Computed values

Crystal & Space group & System & Theory & Remark & Cell volume per atom [Å3/atom] & expt. \\
\hline
Hg4Te3Se & P-43m & -0.8% uniaxial strain along [110] & LDA & - & 32 & - \\
ordered Sn$_{0.5}$Ge$_{0.25}$Si$_{0.25}$ & P-4m2 & - & PBEsol & - & 28 & - \\
CeMg & Pm-3m & - & PBE & - & 30 & volume 29.61 Å³/atom (diffraction) \\
alpha-quartz SiO2 & P3221 & +0.5% biaxial strain in the (0001) plane & non-SCC DFTB (tight binding) & - & 12 & unstrained SiO2 (P3221): volume 12.55 Å³/atom (diffraction) \\
InAl$_{2}$P$_{3}$ & P3m1 & uniaxial [1-100] strain of +2% & LAK & - & 23 & - \\
Mg3ZnO4 & Pm-3m & - & r²SCAN & - & 9 & - \\
MoSSe & P6$_{3}$mc & - & PET-OMAD-S+D3(BJ) (machine-learned potential) & - & 17 & - \\
nickeline (NiAs) & - & - & LDA & - & 14 & volume 14.07 Å³/atom (diffraction) \\
PtAg$_{4}$ & Im-3m & - & PBEsol & - & 21 & - \\
ordered TiNbSi$_{1.5}$Ge$_{0.5}$ & Pmm2 & - & PET-OMAD-S (machine-learned potential) & doubtful: this method may have relaxed the cell to another structure than the given one & 15 & - \\
Zr5Ni3B & P63/mcm & - & PBE & - & 17 & - \\
GeSb & Fm-3m & +3% equibiaxial strain in (001) & PBE & - & 26 & - \\